{"formula": "fragmentation of an isolated AsH(NH2) molecule into AsH⁻ and NH2 upon electron attachment", "xc": "ωB97M-V//ωB97X-D3(BJ)", "remark": "not checked against measurements", "thermodynamic threshold (T = 0 K) [eV]": 1.72}
{"formula": "dried amorphous SiO2 with 1.4 × 10¹⁴ free OH/cm² and strained, exposed surface Si", "case": "reaction C4H9S* → C4H8 + SH* at a full inhibitor layer of butanethiol (bound by BuSH → C4H9S* + H*; 0.7 per nm²), supercell area of 1.45 nm²", "xc": "r²SCAN+rVV10", "remark": "one patch of a glass that a learned potential made; the slab has a lower form", "net Bader charge of the reacting S atom at the TS [e]": -1.32, "net Bader charge of the reacting H atom at the TS [e]": 0.20}
{"formula": "β-ZrF4(100) slab", "case": "reaction Zr(CF3COO)2* + F* + CF3COOH(g) → Zr(CF3COO)3* + HF(g) at a top Zr atom (originally bonded to 6 F), cell area 1.54 nm²", "xc": "ωB97M-V//r²SCAN+rVV10", "remark": "not checked against measurements", "reaction energy of the ligand's uptake [eV]": -0.35}
{"formula": "Pca2₁ ZrO2 with 6.25% Y on cation sites, compensated by vacancies on 1.56% of O sites", "case": "(111)-oriented film, ε = 0% (biaxial), one Zr30Y2O63 special quasirandom structure, monodomain, x1 along the long cell axis, x3 along P referenced to fluorite", "xc": "PBEsol", "remark": "not checked against measurements", "stiffness tensor element c11 [GPa]": 347, "stiffness tensor element c22 [GPa]": 364, "stiffness tensor element c33 [GPa]": 360, "stiffness tensor element c23 [GPa]": 125, "stiffness tensor element c13 [GPa]": 113, "stiffness tensor element c12 [GPa]": 144}
{"formula": "hydroxylated α-Al2O3(0001) termination with 15.3 μ-OH/nm²", "case": "N atom (in C9H24HfN3; bonded to 2 C and Hf; one of 3 alike) of the adsorbed product of the step O-H* + Hf(NEtMe)4 → O-Hf(NEtMe)3* + HNEtMe, surface coverage 0.73 nm⁻²", "xc": "r²SCAN on r²SCAN+rVV10 geometries", "remark": "the product may have lower forms", "initial-state Bader charge of N (no core hole) [e]": -1.26, "Bader charge of N with the core hole (hole charge included) [e]": -1.20, "gain in QTAIM electron population of the adsorbate due to the core hole (exaggerates the charge transfer)": 0.14, "initial-state N 1s CLS range over like atoms (max − min) [eV]": 0.26}
{"formula": "gas-phase reaction Li(OEt) → Li + OEt", "xc": "a collision-limit estimate on ωB97M(2)//PBE0-D3(BJ)", "remark": "not checked against measurements", "log10 of an upper bound on the high-pressure rate constant in s⁻¹ at 200 °C": -24.1, "log10 of an upper bound on the high-pressure rate constant in s⁻¹ at 300 °C": -16.9, "log10 of an upper bound on the high-pressure rate constant in s⁻¹ at 400 °C": -11.9}
{"formula": "Cu2O(100) slab with 5.6 bridge-bonded OH per nm² (native Cu oxide model)", "case": "reaction HfCl4 → HfCl3* + Cl* at a full inhibitor layer of (dimethylamino)trimethylsilane (bound by SiMe3(NMe2) + H* → SiC3H9* + C2H7N; 2.8 per nm²), supercell area of 1.43 nm²", "xc": "r²SCAN+rVV10", "net Bader charge of the reacting Cu atom at the TS [e]": 0.60, "net Bader charge of the reacting O atom at the TS [e]": -1.19, "net Bader charge of the reacting Hf atom at the TS [e]": 2.43, "net Bader charge of the reacting Cl atom at the TS [e]": -0.67}
{"formula": "perovskite BaTiO3 with 1 Y for Ti and 1 Nb for Ti in 8 formula units", "case": "lowest arrangement found, stress-free, space group Cm", "xc": "r²SCAN+rVV10", "remark": "not checked against measurements", "average Ba–ligand bond length [Å]": 2.873, "minimum bond length around Ba [Å]": 2.752, "Ba effective coordination number": 11.7, "maximum Ba displacement from the ideal position [Å]": 0.17, "average Ti–ligand bond length [Å]": 1.919, "minimum bond length around Ti [Å]": 1.806}
{"formula": "HCN(a) → CN(a) + H(a) on the Si-terminated (112) face of the tetragonal polymorph of MoSi2", "xc": "rev-vdW-DF2", "remark": "this method missed its lab check; the surface itself rearranges", "E_TS − E_IS, with the adsorbed reactant as initial state [eV]": 1.33}
{"formula": "uncovered (111) face of iridium", "case": "As atom (bonded to 3 Ir of the surface) of reacted AsH3 (split into As (on Ir) and 3 × H (on Ir)), surface coverage 0.98 nm⁻²", "xc": "r²SCAN ΔSCF on r²SCAN+rVV10 geometries", "remark": "not checked against measurements; other products may be lower", "arsenic 3d5/2 core-electron binding energy shift (ΔCEBE) from As bonded to 3 H in gaseous AsH3, after addition of the work function of the surface without adsorbate [eV]": -2.74, "initial-state As 3d5/2 CLS vs As bonded to 3 H in AsH3(g), after adding Φ of the adsorbate-free surface [eV]": 1.48, "relaxation contribution to the As 3d5/2 chemical shift relative to As bonded to 3 H in the free AsH3 molecule, after addition of the adsorbate-free substrate's work function [eV]": -4.22}
{"formula": "parallel bilayer of CdI2-type ZnCl2 on H-MoTe2 in AbA BcA stacking", "case": "stacking order: bottom → top, anions: uppercase, in-plane lattices: strained to match", "xc": "rev-vdW-DF2", "remark": "not checked against measurements; sensitive to the choice of valence shells", "vertical separation between the closest atomic planes of neighboring layers [Å]": 3.350}
{"formula": "perovskite compound CaHfO3", "case": "epitaxial (111) film, +2% in-plane biaxial strain, P21/c symmetry, axes a_pc ≤ b_pc ≤ c_pc", "xc": "PBEsol on r²SCAN+rVV10 geometries", "remark": "not checked against measurements", "average Born effective charge of Ca along the a axis [e]": 2.45, "mean Born charge of calcium in the b direction [e]": 2.45, "Born effective charge along c averaged over all Ca ions [e]": 2.37, "average Born effective charge of Hf along the a axis [e]": 5.63, "mean Born charge of hafnium in the b direction [e]": 5.63, "Born effective charge along c averaged over all Hf ions [e]": 5.55}
{"formula": "AB-type thermal ALD of IrSi (A = IrCl3, B = SiH3Cl) on Si-terminated IrSi(011) (cell axes b < a < c)", "case": "doses: 10 Pa for 2 s then 100 Pa for 10 s, with 5 s purges", "xc": "a mean-field microkinetic model on optB88-vdW//rev-vdW-DF2 (worse than guessing on published processes)", "remark": "this model missed its lab check; growth from the precursor alone may be false; some by-products' volatility is assumed; saturation is unsure, as dense layers rebuild the surface", "minimum temperature of the ALD window, scanned from 50 to 400 °C [°C]": 175, "upper edge of the ALD window within the scanned range of 50 to 400 °C [°C]": 200}
{"formula": "gas-phase dissociative electron attachment e⁻ + GaMe(NHMe) → Ga(NHMe) + CH3⁻", "xc": "r²SCAN-D4//ωB97X-D3(BJ)", "remark": "not checked against measurements", "thermodynamic threshold (T = 0 K) [eV]": 1.27}
{"formula": "Ta", "sg": "Im-3m", "case": "freestanding (110) thin film (t = 1.17 nm), slab of 5 atomic layers, ordered O adlayer (6.5 atoms/nm²) on the top surface", "xc": "r2SCAN", "adsorbate height h_O measured from the film's topmost atom [Å]": 1.07, "closest contact distance from adsorbed oxygen to any tantalum atom [Å]": 2.02}
{"formula": "SiClN(CH3)2 adsorption on Ni-terminated δ-Ni2Si(100), axes ordered b < a < c", "xc": "r²SCAN+rVV10//rev-vdW-DF2", "remark": "the same calculation in rev-vdW-DF2 missed its lab check", "ΔE_form against gas-phase CH4, NH3, SiH4, HCl and H2 [eV]": -1.18}
{"formula": "substrate-free HfO2 film with a thickness of 4 cation layers, cut parallel to the (111) plane of the polar Pca21 crystal", "case": "polar axis along c, clean surfaces", "xc": "r²SCAN+rVV10", "remark": "this method missed its lab check", "bulk-referenced out-of-plane strain between cation planes 1 and 2 (labeled from the face with positive bound polarization charge) [%]": 0.2, "bulk-referenced out-of-plane strain between cation planes 2 and 3 (labeled from the face with positive bound polarization charge) [%]": 0.6, "bulk-referenced out-of-plane strain between cation planes 3 and 4 (labeled from the face with positive bound polarization charge) [%]": 0.1}
{"formula": "O-precovered Ru(0001) (0.25 ML, hcp sites, 2×2)", "case": "O atom (bonded to C and Hf; one of 2 alike) of intact adsorbed Hf(OMe)4, surface coverage 0.99 nm⁻²", "xc": "PBEsol ΔSCF on r²SCAN+rVV10 geometries", "remark": "not checked against measurements", "core-level O 1s binding-energy shift (relative to O bonded to C and Hf in gaseous Hf(OMe)4, after adding the adsorbate-free surface's work function) [eV]": -0.54}
{"formula": "CrB-type YGe", "sg": "Cmcm", "case": "axis convention c < a < b", "xc": "RPBE", "a-axis length [Å]": 4.327, "b-axis length [Å]": 10.856, "unit cell dimension c [Å]": 4.005, "experiment": "a = 4.262, b = 10.694, c = 3.941 Å (powder, diffraction, on the paper's own axes)"}
{"formula": "reaction 2 Rh(acac)(CO)2(g) + 9 AlH(CH3)2(g) → Rh2Al9(s) + 2 CH3CCC(CH3)O(g) + 8 C2H2(g) + 6 CO(g) + 49/2 H2(g)", "case": "acac: acetylacetonate", "xc": "rev-vdW-DF2", "remark": "this method missed its lab check, putting depositions too far uphill", "reaction energy from total electronic energies [eV]": 26.38, "reaction Gibbs energy at 200 °C with all gaseous species at partial pressures of 1 bar [eV]": 6.10, "reaction Gibbs energy at 300 °C with all gaseous species at partial pressures of 1 bar [eV]": 2.70, "reaction Gibbs energy at 400 °C with all gaseous species at partial pressures of 1 bar [eV]": -0.72}
{"formula": "Al + Zn system (two neutral atoms in free space)", "case": "unrestricted formalism, lowest electronic state obtained", "xc": "scalar-relativistic LDA", "remark": "unlike r2SCAN's", "twice the total spin projection (2S_z) at 1.5 Å": 1}
{"formula": "second saddle point on the pathway for aqueous-phase Si–N cleavage by H2SO4 in a Si(NHSiH3)3–NH2 cluster representing silicon nitride", "case": "3 further explicit waters, etchant at 1 mol/L, its parts already together, associative path; at this point: 2 H transfers", "xc": "ωB97M-V/SMD//B3LYP-D4", "WBI of the Si–N bond to the leaving group": 0.42, "central Si atomic charge (IAO) [e]": 1.70, "intrinsic atomic orbital (IAO) charge of the departing nitrogen [e]": -0.76}
{"formula": "amorphous In-Ga mixed oxide with a molar In-to-Ga ratio of 1:1", "case": "Ga atom (bonded to 5 O; to 4 O without the defect; 2.49 Å from the defect) at interstitial H (charge -1; as a hydroxyl; nearest metals Ga at 2.5 Å, Ga at 2.5 Å, Ga at 2.5 Å, In at 2.5 Å and Ga at 3.1 Å)", "xc": "HSE06 on r²SCAN geometries", "remark": "such values missed their lab check; a learned potential made the glass; metals trap two of the electrons, and in HSE06 such forms are almost never as stable as charge +1; includes a lasting rearrangement of the glass", "nuclear quadrupole coupling constant C_Q of ⁷¹Ga [MHz]": 11.9}
{"formula": "heavily P-doped 4H-SiC (P6_3mc) with 2.78% substitution on the Si sublattice (1.3×10²¹ cm⁻³)", "case": "charge-neutral periodic doping, quasicubic site bonded to 4 carbon atoms, cell fixed to the undoped r2SCAN lattice, dopant site symmetry 3m, no spin-orbit interaction", "xc": "TASK on r²SCAN geometries", "remark": "not checked against measurements; another form is close in energy, and other methods may prefer it", "Fermi velocity relative to that of the undoped band, corrected for supercell zone folding": 0.98, "unfolded spectral weight at the Fermi level [%]": 95, "contribution of phosphorus orbitals to the band on the Fermi surface (FS) [%]": 5.6, "projection of the pristine host band onto the atom the dopant replaces, at the Fermi surface [%]": 1.8}